First-principles data

MS1 gives Mg₂Nb₂S₇ (C2/m, monoclinic) a volume of 25.0 Å³/atom.
PBEsol predicts that scandium orthotantalate (I4̄m2, tetragonal) (remark: without LO-TO splitting) has a highest zone-center phonon of 674 cm-1.
SevenNet-l3i5 (machine-learned potential) predicts that V₅Al (Cmmm, orthorhombic) (remark: without LO-TO splitting) has a highest zone-center phonon of 336 cm-1.
PET-OMAD-S (machine-learned potential) gives Mg₂HfZn₃ (P4/mmm, tetragonal) a volume of 17.1 Å³/atom.
r2SCAN+D3(BJ) gives CuCl₃ (C2/m, monoclinic) (uniaxial strain ∥ [001]: -3.6%) a theoretical band gap of 0.80 eV.
LDA predicts that As₃O₄I (P4/mmm, tetragonal) has a density of states within about 0.2 eV of the Fermi level of 0.040 states/eV per atom.
PBEsol gives K₂InCoO₄ (Cm, monoclinic) a highest zone-centre vibration of the computed cell of 623.8 cm⁻¹ and a largest spin moment on one atom of 1.555 μB.
HSE06 predicts that NbAu₂ (P6/mmm, hexagonal) has a theoretical band gap of 0.00 eV.
LDA gives HfPtSi (Imm2) a theoretical band gap of 0.00 eV.
HSE06 gives L10 ZnPt (P4/mmm) a volume of 14.3 Å³/atom. When it is measured, the volume is 14.40 Å³/atom (diffraction).
BEEF-vdW gives löllingite (iron diarsenide) a theoretical smallest direct gap of 0.497 eV.
PET-OMat-S (machine-learned potential) predicts that ScAlSn (I4/mmm, tetragonal) has a lowest optical phonon at the zone centre (negative if imaginary) of 73.90 cm⁻¹.
HSEsol predicts that Ba₂LaHfO₆ (C2/m, monoclinic) (remark: doubtful: a missing or small moment may come from starting with too little spin, or none) has a theoretical band gap of 0.00 eV.
r2SCAN+SOC predicts that Pt₆ZnSb (Fm3̄m, cubic) has a density of states within about 0.2 eV of the Fermi level of 0.503 states/eV per atom.
PBEsol predicts that magnesite (magnesium carbonate) (R3̄c, rhombohedral) (under uniaxial strain of -4.5% in the [11̄00] direction, other dimensions fixed) has a theoretical band gap of 4.90 eV.
r²SCAN predicts that Sc₅GaN₆ (Pmmm, orthorhombic) has a theoretical smallest direct gap of 0.707 eV.
Stillinger-Weber (force field) predicts that wurtzite zinc(II) selenide (P6₃mc, hexagonal) (uniaxial strain ∥ [112̄0]: +0.5%) has an energy relative to the unstrained cell of 0.132 meV/atom and a uniaxial stress, positive in tension of 0.379 GPa.
r2SCAN+D3(BJ) predicts that zirconium(IV) chloride (I4̄2m, tetragonal) (P = 2 GPa) has a volume of 26.9 Å³/atom. In experiments on ZrCl4 (P2/c) at ambient pressure, the volume is 27.82 Å³/atom (diffraction).
vdW-DF3-opt2 predicts that Hf4RuAlC2 (P-6m2) has a theoretical band gap of 0.00 eV.
r²SCAN gives MgScAlS4 (Imma) a formation energy of -1.73 eV/atom.
r2SCAN+D3(BJ)+SOC gives HfWNbC₃ (I4mm, tetragonal) a density of states within about 0.2 eV of the Fermi level of 0.367 states/eV per atom.
PBEsol predicts that ZnCdSe₂ (P3m1, trigonal) ((2,2) superlattice) has a mean lattice thermal conductivity at 300 K of 4.518 W/(m K), a lattice thermal conductivity across the c axis at 300 K of 4.772 W/(m K), a lattice thermal conductivity along the c axis at 300 K of 4.008 W/(m K) and a mean lattice thermal conductivity at 300 K with a single isotope of each element of 4.623 W/(m K).
HSE06 gives Ag₄CaAs₂ (R3̄m, rhombohedral) (cell parameters taken from Ag₄CaSb₂) a density of states within about 0.2 eV of the Fermi level of 0.028 states/eV per atom.
SG4 predicts that MgAsTe (Pmn21) (remark: doubtful: it relaxed to a cell whose proportions differ from the given one's by over 8%) has a volume of 24.0 Å³/atom.